Calculated properties

[PET-OMat-S (machine-learned potential)] PbCdSeTe [#160]: elastic constant C44 = 15.43 GPa, Poisson's ratio (Hill average) = 0.346, longitudinal speed of sound in a polycrystal = 2.980 km/s, transverse speed of sound in a polycrystal = 1.446 km/s, elastic Debye temperature = 156.9 K
[Tersoff (force field)] SiGe3 [#115], -1% (001) biaxial strain: volume = 22 Å³ per atom
[DFT-PBE] MoS2, 2D form, in-plane strain: +2%, biaxial: energy relative to the unstrained cell = 9.744 meV/atom, mean in-plane stress, positive in tension = 2.635 N/m
[DFT-PBEsol] hcp Y [P63/mmc]: volume = 31 Å³ per atom [measured: volume 33.18 Å³/atom (diffraction)]
[DFT-r2SCAN] PtFe [#221] (remark: not the ground state): density of states within about 0.2 eV of the Fermi level = 1.026 states/eV per atom, mean Fermi velocity = 3.968 10⁵ m/s, spin polarisation near the Fermi level = -73.57 %, largest spin moment on one atom = 3.181 μB [measured: PtFe (CuAuI type, P4/mmm): ordered moment 2.8 μB (for Fe, 300 K, atomically ordered)]
[DFT-PBE] CdZnS2 [#156], +4.5% (0001) biaxial strain (remark: doubtful): static dielectric constant = 12
[DFT (LDA)] B2NP [R3m]: lowest optical phonon at the zone centre (negative if imaginary) = 300.4 cm⁻¹
[DFT-r2SCAN] InGaS3 [#12], -0.5% (001) biaxial strain: longest distance from In to its first shell of neighbours = 2.822 Å, strain normal to the (001) plane = 0.267 %